cubic Mn3Ge (manganese germanide) (space group Pm-3m) | GGA-PBE | cell volume per atom: 12.2 A^3/atom
Mo5W3 (space group Im-3m) | PET-OMat-S (machine-learned potential) | cell volume per atom: 15.9 A^3/atom
monoclinic HfTaC2 (hafnium tantalum carbide) (space group Cm), (001) in-plane biaxial strain of -2% | GGA-PBE | cell volume per atom: 11.5 A^3/atom
cubic pyrochlore lead pyrotantalate, external pressure of 3 GPa | AM05 | cell volume per atom: 13.7 A^3/atom
hexagonal Co2AgPd intermetallic (space group P-6m2), uniaxial strain ∥ [1-100]: -1.6% | EAM (force field) | cell volume per atom: 13.7 A^3/atom
cubic anhydrous calcium sulfate (space group F-43m), external pressure of 1 GPa | PET-OMat-S (machine-learned potential) | cell volume per atom: 25.3 A^3/atom; vs measured: CaSO4 (Cmcm) at ambient pressure: volume = 12.72 Å³/atom (diffraction)
rhombohedral ScBN2 (space group R3m) | GGA-PBE | cell volume per atom: 10.1 A^3/atom
monoclinic GeSiN2O (space group Cc) | MACE-MPA-0+D3(BJ) (machine-learned potential) | cell volume per atom: 12.9 A^3/atom
GaB2N2P (space group P3m1) | LDA | cell volume per atom: 9.4 A^3/atom
tetragonal ordered MgS0.8Se0.2 (space group I-4m2) | PET-OMat-S (machine-learned potential) | cell volume per atom: 23.8 A^3/atom
orthorhombic Co3Pd intermetallic (space group Pmm2) | LDA | cell volume per atom: 11.2 A^3/atom
orthorhombic Na2VO3 (sodium vanadium oxide) (space group Cmc2_1) | PET-OMat-S (machine-learned potential) | cell volume per atom: 14.5 A^3/atom
PbCdTe2 (space group P-6m2), at 1.5 GPa | LDA | cell volume per atom: 36.2 A^3/atom
ScMnCo (space group Amm2) | MACE-MPA-0 (machine-learned potential) | cell volume per atom: 13.9 A^3/atom
Mn2Ta Laves phase, (0001) in-plane biaxial strain of -0.8% | CHGNet 0.3.0 (machine-learned potential) | cell volume per atom: 13.1 A^3/atom; vs measured: unstrained Mn2Ta (P63/mmc): volume = 13.26 Å³/atom (diffraction)
trigonal ordered Ge0.9375Si0.0625 (space group P3m1), (0001) in-plane biaxial strain of -1.2% | Tersoff (force field) | cell volume per atom: 22.0 A^3/atom
Zr4Co2In5 (space group P2/m), +3% biaxial strain in the (001) plane | GGA-PBEsol | cell volume per atom: 20.4 A^3/atom
BaSrZrTiO6 (space group Pmm2), -1.5% uniaxial strain along [001] | GGA-PBE | cell volume per atom: 13.8 A^3/atom
monoclinic NiVTe4 (nickel vanadium telluride) (space group P2_1/m), uniaxial strain ∥ [010]: -1.2% | GGA-PBEsol | cell volume per atom: 23.7 A^3/atom
tetragonal ordered Ta0.5Nb0.5O2 (space group P-42_1m) | GGA-PBE | cell volume per atom: 12.0 A^3/atom
monoclinic CoAu2CuSn4 intermetallic (space group P2/m), uniaxial strain ∥ [001]: +1.5% | r²SCAN | cell volume per atom: 20.0 A^3/atom
monoclinic IrPtSi2 (iridium platinum silicide) (space group P2_1/m) | PET-MAD-S 1.6 (machine-learned potential) | cell volume per atom: 14.7 A^3/atom
orthorhombic Co3NiSi8 (cobalt nickel silicide) (space group Cmmm), (001) in-plane biaxial strain of -0.5% | LDA | cell volume per atom: 12.3 A^3/atom
tetragonal ordered Mg0.6Zn0.4S (space group I4/mmm) | SevenNet-l3i5 (machine-learned potential) | cell volume per atom: 17.5 A^3/atom
rhombohedral ordered ScI1.5Br1.5 (space group R3) | LDA | cell volume per atom: 31.6 A^3/atom
tetragonal Zr3Ga2 intermetallic (space group P4/mbm) | PET-OMAD-S (machine-learned potential) | cell volume per atom: 19.4 A^3/atom; vs measured: volume = 19.94 Å³/atom (diffraction)
orthorhombic MoWP2I2 (space group Pmc2_1), external pressure of 2 GPa | rev-vdW-DF2 | cell volume per atom: 21.2 A^3/atom
rhombohedral In2GaAlAs4 (indium gallium aluminum arsenide) (space group R3m), uniaxial strain ∥ [0001]: -0.75% | GFN1-xTB (tight binding) | cell volume per atom: 24.5 A^3/atom
GeBiSbSe4 (space group I-4m2), at 3 GPa | PET-OMat-S (machine-learned potential) | cell volume per atom: 26.3 A^3/atom
AlB2-type scandium diboride, uniaxial strain ∥ [1-100]: -1.5% | GGA-PBE | cell volume per atom: 9.9 A^3/atom; vs measured: unstrained ScB2 (P6/mmm): volume = 10.08 Å³/atom (diffraction)
CsCl-type PbLi | GGA-PBE | cell volume per atom: 22.6 A^3/atom; vs measured: volume = 21.84 Å³/atom (diffraction)
P3Sb (space group Pm) | LDA | cell volume per atom: 19.8 A^3/atom